First-principles data

With PBEsol, we obtain for Ba2PbAs2(100) surface (space group Cmc21) (8.9 Å film) a surface energy of 0.57 J/m2.
Calculations on Cr3Te4 (space group C2/m) with PBE yield an electronic density of states near the Fermi level (within about 0.2 eV) of 0.335 states/eV per atom, a spin polarisation in the vicinity of the Fermi level of 89.06 % and a maximum local spin moment of 3.376 μB. In experiments on Cr3Te4 (C2/m), the ordered moment is 2.68 μB (monoclinic, single crystal, for Cr, 3 K, field-dependent magnetization M(H)).
With vdW-DF-C09, we obtain for a neutral As vacancy (next to 3 Al and 1 Ga) in Ga3AlN2As2 (space group P3m1) (32-atom cell) (remark: doubtful) an electronic density of states near the Fermi level (within about 0.4 eV) of 0.179 states/eV per atom.
Calculations on InBAlAs3(100) surface (space group Imm2) (5.7 Å film) with PBEsol yield a surface energy of 0.70 J/m2.
Calculations on SnPt2S6 (space group C2/m) with rev-vdW-DF2 yield an E_f of -0.50 eV per atom.
Calculations on Si2GeC (space group P-4m2) with PBE (remark: doubtful: it includes the strain energy of another functional's geometry) yield an excess enthalpy over a mechanical mixture of F-43m SiC and F-43m SiGe of 422.3 meV per atom.
Calculations on neutral Va_{N} in In3NPAs (space group Imm2) (30-atom cell, from the pure elements) with PBE (remark: doubtful: it includes the strain energy of another functional's geometry) yield a formation enthalpy of 0.60 eV.
With LAK, we obtain for Sc2BiSbSe4Te2 (space group Cm) (remark: doubtful) a m_e* of 0.68 m₀.
With PBE, we obtain for TiGeSi (space group P2) an a of 4.931 Å, a lattice parameter b of 8.465 Å, a length of lattice vector c of 5.002 Å and a conventional unit-cell parameter β of 119.5 deg.
With PBEsol, we obtain for scheelite-type AgReO4 an average high-frequency dielectric constant of 5.334 and a direction-averaged n(0) of 2.309.
Calculations on HfTaNbC3(010) surface (space group Imm2) (4.5 Å film) with WC yield a work function of 3.21 eV.
Calculations on a neutral Ni-on-Pt antisite in PtNiSi2 (space group P4mm) (32-atom cell, from the pure elements) with LDA yield a formation enthalpy of 0.21 eV.
Calculations on Ti substituting for Sc (4-fold site) in ScAlO3 (space group Cm) (16.7% Ti) with PBE yield a cell spin magnetic moment of 1 μB and a maximum local spin moment of 0.624 μB.
Calculations on bcc Fe(111) surface (space group Im-3m) (14.6 Å film) with PBE yield an electronic density of states near the Fermi level (within about 0.2 eV) of 1.089 states/eV per atom, a spin polarisation in the vicinity of the Fermi level of 27.05 % and a maximum local spin moment of 2.699 μB.
With PBE, we obtain for TiGe(0001) surface (space group P63/mmc) (10.1 Å film) a work function of 4.61 eV.
With HSE06@PBE, we obtain for a nanosheet of Sn2SSe3 (space group Pc) (2 layers) (remark: doubtful) a conduction band minimum below the vacuum level of 4.95 eV.